First-principles data

Compound, Symmetry, System, Functional, Remark, Result, experiment
Ca2GeS3, "P-3m1, No. 164", -, r²SCAN, -, formation energy -1.64 eV per atom, -
AlB2-type TiB2, P6/mmm, -, PET-OMat-S (machine-learned potential), -, volume 8.6 Å³ per atom, volume 8.59 Å³/atom (diffraction)
AlBaGaPd, "R3m, No. 160", -, PET-MAD-S 1.6 (machine-learned potential), -, formation energy -0.62 eV per atom, -
YPdAs, F-43m, -, PBEsol, -, lowest optical phonon at the zone centre (negative if imaginary) 155.3 cm⁻¹, -
AgBaI3, "C2/m, No. 12", -, PBEsol, -, volume 39.0 Å³ per atom, -
CSi7, "I-42m, No. 121", at 2.5 GPa, r²SCAN, -, theoretical smallest direct gap 0.558 eV, -
MgNRh, "P42/mmc, No. 131", -, HISS, -, theoretical band gap 0.00 eV, -
P5Y, "P21/m, No. 11", +0.8% uniaxial strain along [010], PBEsol, doubtful: the gap is so narrow that the bands may be crossed or inverted, theoretical smallest direct gap 0.687 eV, -
ErMn2Si2, "I4/mmm, No. 139", -, MVS, -, density of states within about 0.2 eV of the Fermi level 1.395 states/eV per atom; spin polarisation near the Fermi level -53.09 %; largest spin moment on one atom 3.323 μB, ordered moment 8.9 μB (for Er)
GeNbPt, "P21/m, No. 11", -, PET-OMat-S (machine-learned potential), -, lowest optical phonon at the zone centre (negative if imaginary) 84.71 cm⁻¹, -
AlCuNi, "Imma, No. 74", -, PBEsol, -, elastic Debye temperature 464.5 K, -
AuCa2N, "R-3m, No. 166", -, HLE16, -, hole mass (harmonic mean over directions) 1.607 m_e, -
S2V, "R-3m, No. 166", on the lattice of NbS2, r²SCAN+rVV10, -, mean distance to the nearest neighbour 2.390 Å; mean distance from the V site to its 6 nearest neighbours 2.390 Å, -
F2O3Sr4, "C2/m, No. 12", -, r²SCAN, without LO-TO splitting, highest zone-center phonon frequency 413 cm⁻¹, -
NaAlPoTe, Ima2, -, PBEsol, doubtful, mean electronic relative permittivity 9.213; long-wavelength refractive index (mean over directions) 3.035, -
NaAgIn2S4, I-4, -, vdW-DF3-opt2, -, volume 25.6 Å³ per atom, -
PtS, P42/m, "+1.5% biaxial strain in the (001) plane, other dimensions held", SevenNet-l3i5 (machine-learned potential), -, "energy relative to the unstrained cell 6.900 meV/atom; mean in-plane stress, positive in tension 4.009 GPa", -
MgCd2Zn3Se6, Cm, -, r²SCAN, -, theoretical smallest direct gap 1.546 eV, -
NbTaVW, "F-43m, No. 216", -, AM05, -, theoretical band gap 0.00 eV, -
CrCuSe2, "R3m, No. 160", -, mTASK, -, net magnetic moment 0.75 μB per atom, -
calcium ferrite-type CaAl2O4, Pnma, -, r²SCAN, -, volume 9.4 Å³ per atom, CaAl2O4 (P21/c): volume 12.76 Å³/atom (diffraction)
CsRbOsO2F4, Cm, "+3% biaxial strain in the (001) plane, other dimensions held", PBEsol, doubtful, static dielectric constant 13.4, -
AsBaCdH, "P4/nmm, No. 129", on the lattice of BaMgAsH, r²SCAN, without LO-TO splitting, highest zone-center phonon frequency 809 cm⁻¹, -
AlGaSe5, I-4, at 1.5 GPa, PBEsol, -, theoretical band gap 1.58 eV, -